HfTi3C4 [Cmmm] was studied in PET-OMat-S (machine-learned potential) (remark: without LO-TO splitting), where its highest Γ-point phonon frequency equals 725 1/cm.
CuAgK2Te2 [#187] was studied in r2SCAN (remark: without LO-TO splitting), where its highest Γ-point phonon frequency equals 170 1/cm.
beta-TaNO [P2$_{1}$/c, no. 14] (+2% biaxial strain in the (001) plane, other dimensions held) was studied in r2SCAN (remark: without LO-TO splitting), where its highest Γ-point phonon frequency equals 798 1/cm. As measured, unstrained TaNO (P21/c) has a highest zone-centre phonon of 835 cm⁻¹ (powder, Raman at ambient conditions).
Within Stillinger-Weber (force field), Cd5ZnSeS3Te2 [Cm] (remark: without LO-TO splitting) is found to have a highest Γ-point phonon frequency of 404 1/cm.
Within HSEsol, MoRh3Ga2 [P4/mmm] (remark: without LO-TO splitting) is found to have a highest Γ-point phonon frequency of 264 1/cm.
KCuS [Cmcm] was studied in MACE-MPA-0 (machine-learned potential) (remark: without LO-TO splitting), where its highest Γ-point phonon frequency equals 224 1/cm.
Within r2SCAN, ScAg$_{5}$ [P4/mmm, no. 123] (remark: without LO-TO splitting) is found to have a highest Γ-point phonon frequency of 194 1/cm.
In$_{3}$AlP$_{3}$As [R3m, no. 160] (on the lattice of In3AlP3Sb) was studied in r2SCAN (remark: without LO-TO splitting), where its highest Γ-point phonon frequency equals 355 1/cm.